Simulation summary

* rocksalt lanthanum arsenide(001) surface [Fm-3m], t_film = 12.4 Å: PBE+SOC (remark: doubtful) mean density of states in a window of roughly ±0.2 eV centred on EF 0.049 states/eV per atom
* Ba2CaWO6 [I4/m], neutral Li interstitial, 30-atom cell: GGA-PBE calculated largest eigenvalue gap in the neighborhood of the Fermi level 3.029 eV, calculated electronic gap between occupied and empty levels 0.000 eV [lab value: undoped Ba2CaWO6 (I4/m): optical gap = 3.6 eV (at room temperature, from the onset of optical absorption)]
* indium monoselenide [P-1]: HSE calculated energy band gap 1.21 eV [lab value: InSe (R3m): band gap = 1.35 eV (at an unstated temperature, from exciton peaks in transmission)]
* Al3CuPtTi [Amm2]: PET-OMat-S (machine-learned potential) E_f -0.55 eV per atom
* GeSi5C6 [P3m1], N substituting for C (site 6 of 6), 1 in 24: PBEsol0 calculated largest eigenvalue gap in the neighborhood of the Fermi level 1.944 eV, calculated electronic gap between occupied and empty levels 0.000 eV
* gallium nitride(10-10) surface, t_film = 8.3 Å: HSE06@PBE calculated minimum direct band gap 2.834 eV [lab value: bulk GaN (wurtzite, P63mc): band gap = 3.4 eV (optical)]
* O4TiW(010) surface [Cmmm], t_film = 13.7 Å: optB88-vdW mean density of states in a window of roughly ±0.2 eV centred on EF 0.717 states/eV per atom
* GeSeSnTe(010) surface [R3m], t_film = 4.2 Å: optB88-vdW CBM depth below vacuum 4.09 eV
* Fe2CoNi [Cmcm], (001) surface, 6.2 Å film: LDA net magnetic moment μ 1.99 Bohr magnetons per atom
* wurtzite GaAs [P63mc], Zn substituting for Ga, 1 in 24: GGA-PBE (remark: doubtful) substitution energy E_sub 0.58 eV
* ordered Al0.75Ga0.25Sb [P3m1]: GGA-PBE crystallographic density Dx 4.410 g/cc, average nearest-neighbor distance 2.689 Å, lattice parameter a 4.385 Å, cell length c 14.42 Å, Al–neighbour distance averaged over the 4 closest atoms 2.691 Å, Ga–neighbour distance averaged over the 4 closest atoms 2.692 Å
* α-CdSO4 [Pmn21], Ga substituting for Cd, 1 in 4: GGA-PBE lattice parameter a 6.606 Å, length of lattice vector b 4.837 Å, cell length c 4.858 Å, average distance from the dopant site to its 6 nearest neighbors 2.288 Å, per-atom volume change ΔV/V0 -0.759 %
* Al2AsGa2N2P [P2], Sb(P) defect, 1 out of 4: r²SCAN lattice parameter a 5.037 Å, length of lattice vector b 5.020 Å, cell length c 5.052 Å, average distance from the dopant site to its 4 nearest neighbors 2.509 Å, per-atom volume change ΔV/V0 2.485 %
* AlGaGeO5 [Pc]: MACE-MPA-0 (machine-learned potential) mean atomic volume 12.3 Å^3/atom
* NiCu5 [C2/m], (100) surface, 12.2 Å film: GGA-PBEsol workfunction 4.98 eV
* Bi2InSbTe6, nanosheet: PBE+D3 (remark: doubtful) CBM depth below vacuum 4.85 eV